DFT results

SnGe3Si10 (R3m), -2% biaxial strain in the (0001) plane | GGA-PBEsol | electronic DOS in a window of about ±0.4 eV centered on the Fermi energy 0.113 states/eV per atom | elastic strain energy 9.362 meV atom⁻¹ | mean in-plane stress σ∥ (positive = tensile) -3.529 GPa
HoPo (I4/mmm, tetragonal), +1% biaxial strain in the (001) plane | MS-PBEl | net spin moment 0.00 μ_B/atom
Mn3FeCo2 (P4/mmm) | GGA-PBEsol | electronic DOS in a window of about ±0.2 eV centered on the Fermi energy 0.963 states/eV per atom | spin polarization near the Fermi level 78.56 % | largest single-site spin moment (m_max) 2.675 Bohr magnetons | E_MCA (positive: easy axis, negative: easy plane) -0.007 meV atom⁻¹ | volumetric magnetocrystalline anisotropy Kmc (positive for easy axis, negative for easy plane) -0.108 MJ/m³ | local orbital moment on the most magnetic species 0.015 Bohr magnetons
Al2CdTe4 (P-42m, tetragonal) | DFT-LDA | Debye temperature from elastic constants 196.6 K
Ca3NiN3 (Cmcm) | SevenNet-l3i5 (machine-learned potential) | mean atomic volume 15.4 Å³/atom
Li4Ta3NbO12 (Im-3m) | SevenNet-0 (machine-learned potential) | formation energy -2.53 eV atom⁻¹
Bi2CaHfO6 (R3, rhombohedral) | GGA-PBEsol | bulk modulus 98 GPa
MgO6V2 (C2/m, monoclinic) | GGA-PBEsol | mean atomic volume 13.1 Å³/atom; vs experimental value: volume = 11.28 Å³/atom (diffraction)